[DFT (PBEsol)] Nb12BiSb3 [Fm-3]: average volume per atom = 18.1 Å³ per atom
[r2SCAN+D3(BJ)+SOC] Cs2ZnSnSe4 [I-42m]: average volume per atom = 31.8 Å³ per atom
[PBEsol+D3] H6 Si1 Sr1 [R-3m, No. 166]: average volume per atom = 9.2 Å³ per atom
[DFT (PBEsol)] Ti2FeRuAl4 [P-4m2]: average volume per atom = 13.7 Å³ per atom
[DFT (PBEsol)] Li1 Lu1 S1 Se1 [P1, No. 1]: average volume per atom = 20.0 Å³ per atom
[DFT (PBEsol)] Ag2 Co1 Cu6 Ni6 [Fmm2, No. 42]: average volume per atom = 11.6 Å³ per atom
[r2SCAN meta-GGA] Hg6Cd2Se3STe4 [Pm]: average volume per atom = 31.9 Å³ per atom
[r2SCAN meta-GGA] Ag2 Ba1 Se1 Sn1 Te3 [P1, No. 1]: average volume per atom = 33.2 Å³ per atom
[r2SCAN+rVV10] Co1 Sn1 Ti1 [Pnma, No. 62]: average volume per atom = 16.7 Å³ per atom; vs experiment: Co1 Sn1 Ti1 (F-43m): volume = 17.97 Å³/atom (diffraction)
[DFT (PBEsol)] CrCo5 [P1] (remark: doubtful): average volume per atom = 10.3 Å³ per atom
[HSE06+D3] ZrS2I2 [P-1]: average volume per atom = 31.8 Å³ per atom
[SevenNet-l3i5 (machine-learned potential)] Cu6 Ge1 Ni1 [Amm2, No. 38]: average volume per atom = 12.0 Å³ per atom
[r2SCAN meta-GGA] Ba1 O7 Si2 Zn2 [Cmcm, No. 63]: average volume per atom = 14.1 Å³ per atom; vs experiment: Ba1 O7 Si2 Zn2 (Cmc21): volume = 13.93 Å³/atom (diffraction)
[DFT (PBEsol)] In3 Se1 [C2/m, No. 12]: average volume per atom = 25.8 Å³ per atom
[DFT (PBEsol)] Al1 La2 Mg1 [Fm-3m, No. 225]: average volume per atom = 27.8 Å³ per atom
[DFT-LDA] Cd2 Cs1 Li2 Rb1 Te4 [C222, No. 21]: average volume per atom = 30.4 Å³ per atom